Simulation summary

tetragonal La2PAs in P4/mmm / r2SCAN-L / average volume per atom: 28.6 A^3/atom
tetragonal Sr2PbO4 in I4/mmm / HSE06 / average volume per atom: 16.1 A^3/atom [experiment: Sr2PbO4 (Pbam): volume = 15.47 Å³/atom (diffraction)]
tetragonal BaAgPO4 in I-4 / SevenNet-0 (machine-learned potential) / average volume per atom: 19.9 A^3/atom
hexagonal YTa7O19 in P-6c2, +1% biaxial strain in the (0001) plane / GGA-PBEsol / average volume per atom: 12.4 A^3/atom
MgGa in C2/m / GGA-PBEsol / average volume per atom: 18.9 A^3/atom [experiment: MgGa (I41/a): volume = 19.16 Å³/atom (diffraction)]
tetragonal Hf2CrZn in P4/mmm / MS-PBEl / average volume per atom: 17.1 A^3/atom
orthorhombic SrSe2 in Pnma / GGA-PBEsol / average volume per atom: 28.4 A^3/atom
orthorhombic Ga4Al3Sb4As3 in Imm2 / GGA-PBEsol / average volume per atom: 26.2 A^3/atom
LaLu2Ni4Zn2 in C2/m / GGA-PBEsol / average volume per atom: 17.1 A^3/atom
tetragonal CoNb6 in I4/mmm / GFN1-xTB (tight binding) / average volume per atom: 17.2 A^3/atom
monoclinic Li2In2SiS6 in Cc / r2SCAN+D3(BJ)-ATM / average volume per atom: 21.8 A^3/atom [experiment: volume = 21.87 Å³/atom (296 K, diffraction)]
trigonal Pt4Au2Se3S3 in P3m1 / r²SCAN / average volume per atom: 19.2 A^3/atom